Calculated properties

At the PBEsol level, orthorhombic HfSi6Ta2 in No. 21 shows a formation energy of -0.60 eV/atom.
At the r²SCAN level, bromine substituting for sulfur (Br_{S}) (site 3 of 6) in monoclinic ordered Hg0.5Zn0.5S in No. 8 (1 out of 18) shows a calculated widest gap near the Fermi level of 0.765 eV and a calculated gap between filled and empty levels of 0.000 eV.
According to PBEsol, cubic Cd4O3S in No. 215 has a density of 6.152 g/cm³, a mean distance to the nearest neighbour of 2.239 Å, a lattice constant a of 5.229 Å, a mean distance from O to its 4 nearest neighbours of 2.208 Å and a mean distance from S to its 4 nearest neighbours of 2.455 Å.
At the PBE level, Ga substituting for Cu in CaCuH3 in Pm-3m (1 in 8) shows a density of states within about 0.4 eV of the Fermi level of 0.055 states/eV per atom.
At the PW91 level, a (0 1 0)-oriented surface of monoclinic ordered Sr0.5Ca0.5Zn2P2 in No. 12 (4.0 Å thin film) shows an ionization energy of 4.08 eV.
At the PBE level, tetragonal PbSn2Sr in No. 123 shows a bulk modulus of 39 GPa.
At the rev-vdW-DF2 level, a neutral germanium antisite on the arsenic site (Ge_{As}) in trigonal As2Ge2Te5 in No. 164 (pure-element reservoirs, 36-atom supercell) shows a formation energy of -0.28 eV.
According to HSE06@PBE, a sheet of In2TeSe in R3m (3 layers) has a calculated smallest direct gap of 1.090 eV.
At the LDA level, a nanosheet of PtS4Sn shows a calculated band gap of 1.12 eV.
According to PBEsol, a neutral palladium antisite on the tellurium site (Pd_{Te}) in cubic PdTe2 in No. 205 (24-atom supercell) has a mean outward shift of the defect site's first shell of neighbours of -0.042 Å and a largest shift of a host atom of 0.374 Å.
At the PBE+D3(BJ) level, a sheet of PbI2 in P63mc (2 layers) shows a mean distance to the nearest neighbour of 3.242 Å, a height between the outermost atoms of 10.84 Å and a mean spacing of the layers of 7.036 Å.
At the PBEsol level, hexagonal LiMg7 in No. 187 shows a lattice constant a of 6.343 Å and a lattice constant c of 5.052 Å.
At the PBEsol level, a neutral aluminum vacancy (V_{Al}) (site 2 of 3) in rhombohedral ordered In0.5Al1.5O3 in No. 146 (40-atom supercell) shows a mean outward shift of the defect site's first shell of neighbours of 0.172 Å and a largest shift of a host atom of 0.198 Å.
At the PBEsol level, a (11-20)-oriented surface of trigonal CoINiSb in No. 156 (5.9 Å thin film) shows a density of states within about 0.2 eV of the Fermi level of 0.639 states/eV per atom.
At the PBEsol level, carbon substituting for germanium (C_{Ge}) (site 3 of 3) in rhombohedral ordered Ge0.375Si0.625 in No. 160 (1 out of 12) shows a calculated gap between filled and empty levels of 0.000 eV.
According to PBE+D4, a neutral calcium vacancy (V_{Ca}) (next to 16 Al) in tetragonal Al7Ca2Cu in No. 99 (pure-element reservoirs, 40-atom supercell) (remark: doubtful: it includes the strain energy of another functional's geometry) has a formation energy of 2.73 eV.
According to rev-vdW-DF2, rhombohedral PbS2Zn in No. 166 (ε_biaxial = -4.5%, strain plane (0001) in the ordered-cell basis) has a lattice constant a of 3.749 Å and a lattice constant c of 47.95 Å.
At the r²SCAN+rVV10 level, a (10-10)-oriented surface of C14 Mn2Zr (4.2 Å thin film) (remark: doubtful) shows a work function of 3.68 eV.
According to HSE06@PBE, a (0 0 1)-oriented surface of orthorhombic InS (3.9 Å thin film) has an ionization energy of 5.93 eV.
According to PBE, the (101) surface of θ-Al2Cu in I4/mcm (7.6 Å film) has a mean distance to the nearest neighbour of 2.513 Å, a distance between the film's outermost nuclei of 6.277 Å and a shortest distance between two atoms of 2.449 Å.
According to LDA, the (110) surface of Sc2InN3 in I4/mmm (6.7 Å film) has a mean distance to the nearest neighbour of 2.178 Å, a distance between the film's outermost nuclei of 4.571 Å and a shortest distance between two atoms of 2.145 Å.
At the SevenNet-0+D3(BJ) (machine-learned potential) level, Al2SeS in R3m shows a volume of 22.7 Å³/atom.
At the PBEsol level, magnesium substituting for tin (Mg_{Sn}) in tetragonal ordered Si0.5Ge0.25Sn0.25 in No. 115 (doped with 25% magnesium and biaxially strained by +2% in the (001) plane) (remark: doubtful) shows a net spin moment of the cell of 0.218 μB and a largest spin moment on one atom of 0.015 μB.
According to HSE06, a (1 0 0)-oriented surface of tetragonal As2In3P in No. 119 (8.5 Å thin film) has a calculated band gap of 1.62 eV. Experimentally, bulk As2In3P (alloy, F-43m) has a band gap of 0.7 eV (0 K, transmission edge and photoluminescence).
According to PBEsol, a neutral aluminum antisite on the indium site (Al_{In}) in tetragonal AlHgInTe4 in No. 82 (pure-element reservoirs, 35-atom supercell) has a formation energy of -0.24 eV.
At the PBE+D3(BJ) level, a nanosheet of triclinic S2Se4Sn3 in No. 2 (1L) (remark: doubtful) shows a mean electron effective mass of 0.34 m_e.
According to PBEsol, a neutral nitrogen vacancy (V_{N}) in rhombohedral ordered Sc0.5In0.5N in No. 166 (in-plane biaxial strain of +1.6%, (0001) orientation (pseudocubic {111}), 28-atom simulation cell) has a mean outward shift of the defect site's first shell of neighbours of 0.024 Å and a largest shift of a host atom of 0.135 Å.
According to mBJ, aluminum substituting for zinc (Al_{Zn}) in wurtzite SeZn (doped with 16.7% aluminum and biaxially strained by +2% in the (0001) plane) has a calculated widest gap near the Fermi level of 2.437 eV and a calculated gap between filled and empty levels of 0.000 eV. In experiments on undoped SeZn (wurtzite, P63mc), the band gap is 2.8 eV (0 K, direct).
At the PBE level, nickel substituting for iron (Ni_{Fe}) in orthorhombic BaF4Fe in No. 36 (1 out of 4) shows a net spin moment of the cell of 14 μB and a largest spin moment on one atom of 3.492 μB.
According to PBEsol, a (0 0 1)-oriented surface of MnP-type GePt (15.2 Å thin film) has a density of states within about 0.2 eV of the Fermi level of 0.363 states/eV per atom.
At the PBE level, ilmenite-type LiNbO3 shows a shear modulus (Hill average) of 34.04 GPa, a Young's modulus (Hill average) of 89.73 GPa, an elastic constant C11 of 206.7 GPa, an elastic constant C12 of 99.89 GPa, an elastic constant C13 of 16.95 GPa and an elastic constant C33 of 119.6 GPa. In the lab, LiNbO3 (R3c) shows a shear modulus of 68 GPa and a Young's modulus of 170 GPa.
According to PBEsol, In2O3 in C2/m has a volume of 13.2 Å³/atom. When In2O3 (R-3c) is measured, the volume is 12.61 Å³/atom (diffraction).